DFT results

NaLiTe (Pnma) by HSE06 hybrid DFT -> V/N 24 Å³ per atom; vs observed: volume 25.07 Å³/atom (diffraction)
ordered BaScAuTe$_{0.5}$Se$_{2.5}$ (Pm) by HSE06 hybrid DFT -> V/N 27 Å³ per atom
Pd$_{6}$Ge$_{2}$Sb (P-62m) by GGA-PBEsol -> V/N 15 Å³ per atom
ScNi$_{3}$PtAu (R3m) by r2SCAN meta-GGA -> V/N 14 Å³ per atom
HfZrNi2Au (Cmmm) by GGA-PBEsol -> V/N 16 Å³ per atom
CaIrIn$_{4}$ (Pmma) by PET-MAD-S 1.6 (machine-learned potential) -> V/N 23 Å³ per atom
CsRbO (R3m) by r2SCAN meta-GGA (remark: doubtful: it relaxed to a cell whose proportions differ from the given one's by over 8%) -> V/N 32 Å³ per atom
BaLa$_{2}$SnO$_{6}$ (P2$_{1}$/c) by SevenNet-0 (machine-learned potential) -> V/N 17 Å³ per atom